Computed values

rock-salt ThN (Fm-3m), (100) surface, slab: large; the study of adsorption in HSE06+D4 (starting from r²SCAN's structures); energy change on oxygen adsorption using the HSE06 hybrid functional with Grimme's D4 dispersion -2.052 eV
CaMgS2 (R-3m); r²SCAN+rVV10; density ρ 2.66 g/cm^3; energy relative to competing phases 27 meV per atom; energy of cohesion 4.61 eV/atom
Sr(C3HO4N4)2·4H2O (C2/c); r²SCAN+rVV10; average volume per atom 10 Å^3/atom; vs measured: volume 10.32 Å³/atom (296 K, diffraction)
Fe6CoAl (R-3m), (12-32) surface; r2SCAN; surface formation energy 2.5 J/m²